Calculated properties

## GaAl3N4 (space group Pm), Pm order with 38% unlike pairs
DFT (r2SCAN) results
formation energy: -1.4 eV per atom

## InGa4AlN6 (space group P3m1)
DFT-PBEsol results
formation energy: -0.6 eV per atom

## AuSb4 (space group C2/c)
PBEsol+D3(BJ) results
remark: doubtful: it includes the strain energy of another functional's geometry
formation energy: 0.1 eV per atom

## monoclinic TaSnPt2Te8 (space group P2/m)
DFT-PBEsol results
formation energy: -0.2 eV per atom

## tetragonal NaSr2CBr (space group P4mm)
PET-MAD-S 1.6 (machine-learned potential) results
formation energy: -0.4 eV per atom

## WMoN2 (space group P3m1)
SCAN results
remark: doubtful: it includes the strain energy of another functional's geometry
formation energy: -0.1 eV per atom

## rhombohedral ordered Na0.5Li0.5TaO3 (space group R32)
SevenNet-l3i5+D3(BJ) (machine-learned potential) results
formation energy: -2.7 eV per atom

## trigonal Ge2Y2Te5 (space group P-3m1)
DFT (LDA) results
formation energy: -0.8 eV per atom

## zinc-blende TaN
MACE-MPA-0 (machine-learned potential) results
formation energy: -0.9 eV per atom
measured: TaN (phase not stated): formation enthalpy -58.2 kcal/mol, or -1.26 eV/atom (298 K)

## tetragonal ZnSiP2 (space group P4/mmm)
DFT (r2SCAN) results
remark: doubtful: it includes the strain energy of another functional's geometry
formation energy: 0.6 eV per atom
measured: ZnSiP2 (I-42d): formation enthalpy -123.9 kJ/mol

## rhombohedral ordered SnS0.5Se0.5 (space group R-3m)
DFT-PBEsol results
formation energy: -0.4 eV per atom

## HfSnGe2O8 (space group Cmm2)
DFT-PBE results
remark: doubtful: it includes the strain energy of another functional's geometry
formation energy: -2.0 eV per atom

## trigonal ordered GaTe0.5Se0.25S0.25 (space group P3m1)
PBEsol+D3(BJ) results
formation energy: -0.4 eV per atom

## tetragonal Al2Ir (space group P4/mmm)
MACE-MPA-0 (machine-learned potential) results
formation energy: -0.7 eV per atom

## tetragonal SrPbZr2O6 (space group P4/mmm)
DFT-PBEsol results
formation energy: -2.9 eV per atom

## orthorhombic Pb3S2Te (space group Cmmm)
DFT (LDA) results
formation energy: -0.5 eV per atom

## LiAu3 (space group I4/mmm)
DFT (r2SCAN) results
formation energy: -0.4 eV per atom

## hexagonal MoCrS4 (space group P-6m2)
SevenNet-0+D3(BJ) (machine-learned potential) results
formation energy: -0.9 eV per atom

## tetragonal CoCu2Sn (space group P4/mmm)
revTPSS results
remark: doubtful: it includes the strain energy of another functional's geometry
formation energy: 0.0 eV per atom

## orthorhombic ordered Sc0.75In0.25N (space group Pmmm)
optB88-vdW results
remark: doubtful: it includes the strain energy of another functional's geometry
formation energy: -1.8 eV per atom

## CsCNSe (space group Pnma)
RPBE results
remark: doubtful: it includes the strain energy of another functional's geometry
formation energy: -0.3 eV per atom

## monoclinic HfPtS2Te2 (space group Cm)
PET-MAD-S 1.6 (machine-learned potential) results
formation energy: -0.9 eV per atom

## rhombohedral Ca2LaRuO6 (space group R-3)
DFT (r2SCAN) results
remark: not the ground state
formation energy: -2.6 eV per atom

## hexagonal NbWTe4 (space group P-6m2)
rev-vdW-DF2 results
formation energy: -0.2 eV per atom

## rhombohedral ScLaTiAlO6 (space group R3)
DFT (LDA) results
formation energy: -3.6 eV per atom

## cubic OsCo (space group Pm-3m)
PET-OMat-S (machine-learned potential) results
formation energy: 0.4 eV per atom

## Zr4AlPb (space group P-6m2)
PET-OMAD-S (machine-learned potential) results
formation energy: -0.3 eV per atom

## orthorhombic CaAg (space group Cmcm)
PBE+D3(BJ) results
formation energy: -0.3 eV per atom
measured: formation enthalpy -56 kJ/mol (alpha-TlI type, solution calorimetry)

## Au7Zn (space group P2/m)
DFT-PBEsol results
formation energy: -0.1 eV per atom

## cubic V6CoNi (space group Pm-3)
DFT-PBE results
formation energy: -0.2 eV per atom

## orthorhombic SnTiSi2O8 (space group Cmmm)
DFT-PBEsol results
remark: doubtful: it includes the strain energy of another functional's geometry
formation energy: -2.5 eV per atom

## tetragonal ordered PbZr0.5Ti0.5O3 (space group P4mm)
DFT-PBEsol results
formation energy: -2.5 eV per atom